{"compound": "ordered Hf₀.₅Ti₁.₅CN", "space_group": "#47", "method": "PBEsol", "atomic volume [Å³ per atom]": 10.2}
{"compound": "Pb₃SnS₃Se", "space_group": "#160", "method": "optB88-vdW", "atomic volume [Å³ per atom]": 27.0}
{"compound": "NiPt₅Fe₂", "space_group": "#139", "method": "EAM (force field)", "atomic volume [Å³ per atom]": 13.4}
{"compound": "IrCo7", "space_group": "Fm-3m", "method": "HSE06", "atomic volume [Å³ per atom]": 12.2}
{"compound": "In5N2PAs2", "space_group": "Imm2", "method": "r2SCAN", "atomic volume [Å³ per atom]": 21.9}
{"compound": "MgRh₅", "space_group": "#155", "method": "SCAN+rVV10", "atomic volume [Å³ per atom]": 13.7}
{"compound": "V2Ni", "space_group": "Fmmm", "system": "+1% biaxial strain in the (010) plane", "method": "HSE06", "atomic volume [Å³ per atom]": 12.1}
{"compound": "InLa₂Zn₃Al₄", "space_group": "#115", "method": "AM05", "atomic volume [Å³ per atom]": 20.2}
{"compound": "hexagonal TaB₂", "method": "HISS+SOC", "atomic volume [Å³ per atom]": 9.0, "measured": "volume = 8.93 Å³/atom (diffraction)"}
{"compound": "NbMoSi₂C₄", "space_group": "#156", "system": "under 4 GPa", "method": "PET-OMAD-S (machine-learned potential)", "atomic volume [Å³ per atom]": 11.6}
{"compound": "VPt2Ag", "space_group": "P4/mmm", "method": "LDA", "atomic volume [Å³ per atom]": 14.4}
{"compound": "CsRbO", "space_group": "F-43m", "method": "MS2", "atomic volume [Å³ per atom]": 28.2}
{"compound": "Mn₄Rh₄BiSb₃", "space_group": "#215", "method": "r2SCAN", "atomic volume [Å³ per atom]": 19.3}
{"compound": "LaPt2Al2", "space_group": "P4/mmm", "method": "r2SCAN", "atomic volume [Å³ per atom]": 19.8}
{"compound": "K₂MgH₃F", "space_group": "#71", "system": "under 1.5 GPa", "method": "r2SCAN+D4", "atomic volume [Å³ per atom]": 14.6}
{"compound": "hexagonal ZrRuP", "method": "r2SCAN+rVV10", "atomic volume [Å³ per atom]": 15.2}
{"compound": "scheelite-type BaWO₄", "system": "(001)-plane biaxial strain: +3%", "method": "LDA", "atomic volume [Å³ per atom]": 16.2}
{"compound": "AgAlS₂", "space_group": "#166", "system": "(0001)-plane biaxial strain: -1%", "method": "PET-OMat-S (machine-learned potential)", "atomic volume [Å³ per atom]": 19.8, "measured": "unstrained AgAlS2 (P3m1): volume = 18.14 Å³/atom (diffraction)"}
{"compound": "Ga₄Al₃NP₆", "space_group": "#160", "method": "SevenNet-0 (machine-learned potential)", "atomic volume [Å³ per atom]": 19.4}
{"compound": "Co₄Al₃Si", "space_group": "#123", "method": "LDA", "remark": "doubtful", "atomic volume [Å³ per atom]": 10.8}
{"compound": "LiLuRuH₆", "space_group": "#216", "method": "r2SCAN", "atomic volume [Å³ per atom]": 8.4}
{"compound": "YHOSe", "space_group": "#11", "method": "WC", "atomic volume [Å³ per atom]": 16.3}
{"compound": "Al₅Zn", "space_group": "#187", "method": "PET-MAD-S 1.6 (machine-learned potential)", "atomic volume [Å³ per atom]": 15.8}
{"compound": "Rb₂KPdCl₆", "space_group": "#87", "method": "r2SCAN", "atomic volume [Å³ per atom]": 29.7}